{"formula": "Ge2 Se2 Sn1 Te1", "sg": "P3m1", "xc": "r²SCAN", "lattice constant a [Å]": 4.106, "lattice constant c [Å]": 21.89}
{"formula": "Hg3 Se5 Zn2", "sg": "Cm", "case": "V_Zn× (site 2 of 2), relative to the pure elements, supercell of 30 atoms", "xc": "PBEsol", "remark": "doubtful", "formation energy [eV]": 2.6}
{"formula": "C3 N1 Ti4", "sg": "Pm3̄m", "case": "P_N, 1 of 4 replaced", "xc": "PBEsol", "remark": "doubtful", "substitution energy [eV]": 3.5}
{"formula": "Ag1 Ba1 Zn2", "sg": "R3m", "case": "(112̄0) face, film thickness 11.2 Å", "xc": "MGGAC", "computed band gap [eV]": 0.0}
{"formula": "Cu1 Sn1 Zr1", "sg": "P6̄m2", "xc": "PET-MAD-S 1.6 (machine-learned potential)", "lowest optical phonon at the zone centre (negative if imaginary) [cm⁻¹]": 66.84}
{"formula": "K1 La1 Na1 Nb1 O5", "sg": "P4/nmm", "xc": "SevenNet-l3i5+D3(BJ) (machine-learned potential)", "volume [Å³/atom]": 16, "experiment": "volume 15.55 Å³/atom (diffraction)"}
{"formula": "Bi1 Ca1 Mg2 P1", "sg": "P3m1", "case": "(112̄0) face, film thickness 6.7 Å", "xc": "AM05", "electron affinity [eV]": 3.3}
{"formula": "common salt", "sg": "Immm", "case": "Se_Cl, 1-in-16 doping, with +0.75% equibiaxial strain parallel to (110)", "xc": "PBEsol", "lattice constant a [Å]": 3.990, "lattice constant b [Å]": 3.997, "lattice constant c [Å]": 5.653, "mean distance from the doped site to its 6 nearest neighbours [Å]": 2.914, "change in volume per atom [%]": 1.630}
{"formula": "Ca3 In2 Mg3", "sg": "P6̄2m", "case": "(101̄0) face, film thickness 13.9 Å", "xc": "PET-OMat-S (machine-learned potential)", "surface energy [J/m2]": 0.7}
{"formula": "Co2 Fe1 Ni1 Se6", "sg": "R3", "case": "Cd_Co (site 1 of 2), 1 of 6 replaced", "xc": "PBEsol", "density of states within about 0.4 eV of the Fermi level [states/eV per atom]": 0.717, "spin polarisation near the Fermi level [%]": -12.51, "net spin moment of the cell [μB]": 4.985, "largest spin moment on one atom [μB]": 1.569}
{"formula": "In1 Mg3", "sg": "P6₃/mmc", "case": "In_Mg×, simulation box of 24 atoms", "xc": "HISS", "density of states within about 0.4 eV of the Fermi level [states/eV per atom]": 0.362}
{"formula": "CaFeRuSiP", "sg": "Imm2", "xc": "PET-OMat-S (machine-learned potential)", "volume [Å³/atom]": 16}
{"formula": "HfIrGa5", "sg": "P4/mmm", "case": "neutral Ga-on-Ir antisite, 28-atom cell", "xc": "r²SCAN", "density of states within about 0.4 eV of the Fermi level [states/eV per atom]": 0.314}
{"formula": "Ba3 Ca1", "sg": "P4/mmm", "case": "(110) face, film thickness 10.1 Å", "xc": "TM", "work function [eV]": 2.5}
{"formula": "indium monoantimonide-IV", "sg": "Cmcm", "case": "Ag_In (site 2 of 2), 1 of 12 replaced", "xc": "PET-OMat-S (machine-learned potential)", "remark": "doubtful: this method may have relaxed the cell to another structure than the given one", "substitution energy [eV]": 0.4}
{"formula": "Pb1 Se2 Sr1", "sg": "R3̄m", "case": "(112̄0) face, film thickness 6.5 Å", "xc": "r²SCAN", "surface energy [J/m2]": 0.7}
{"formula": "Nb6 Zn7", "sg": "R3̄m", "xc": "r²SCAN", "density of states within about 0.4 eV of the Fermi level [states/eV per atom]": 0.609}
{"formula": "YSc5N6", "sg": "P4/mmm", "xc": "r²SCAN", "lattice constant a [Å]": 3.243, "lattice constant c [Å]": 13.69}
{"formula": "CdZn3Sn2O8", "sg": "R-3m", "case": "neutral O vacancy (next to 1 Cd, 1 Sn and 2 Zn), 28-atom cell", "xc": "HSE03", "computed widest gap near the Fermi level [eV]": 1.317, "computed gap between filled and empty levels [eV]": 1.317}
{"formula": "karrooite (magnesium dititanate)", "sg": "Cmcm", "case": "Ag_Mg, 1 of 6 replaced", "xc": "r²SCAN", "substitution energy [eV]": 7.1}
{"formula": "HfSSe", "sg": "P1", "xc": "HSE06+D3(BJ)", "computed widest gap near the Fermi level [eV]": 1.426, "computed gap between filled and empty levels [eV]": 1.426}
{"formula": "C1 Hf1 N1 Zr1", "sg": "P3m1", "case": "(112̄0) face, film thickness 8.0 Å", "xc": "HSE06", "work function [eV]": 3.4}
{"formula": "RbAu2PSe4", "sg": "I222", "case": "(010) surface, 12.0 Å film", "xc": "HSE06", "computed smallest direct gap [eV]": 2.683}
{"formula": "Cs2 Ge1 P2", "sg": "Ibam", "case": "Al_Ge, 1 of 6 replaced", "xc": "r²SCAN", "lattice constant a [Å]": 7.558, "lattice constant b [Å]": 14.36, "lattice constant c [Å]": 6.391, "mean distance from the doped site to its 4 nearest neighbours [Å]": 2.405, "change in volume per atom [%]": 0.035}